hexagonal Ag-Zn compound AgZn<sub>2</sub>(10-10) surface [#194], film thickness 8.8 Å by GGA-PBEsol → work function 4.35 eV
CaMnSi [P4/nmm] by GGA-PBE → volume 20.0 Å³ per atom; vs observed: volume = 20.81 Å³/atom (diffraction)
orthorhombic tin silicide (SnSi<sub>3</sub>) [#31], (100) facet, slab thickness 4.0 Å, H-passivated by GLLB-SC → calculated band gap 3.06 eV
monoclinic In<sub>4</sub>Se<sub>3</sub>S [#8], two-dimensional (2D) nanosheet, N = 2 layers by HSE06@PBE (remark: doubtful) → ionization energy 6.26 eV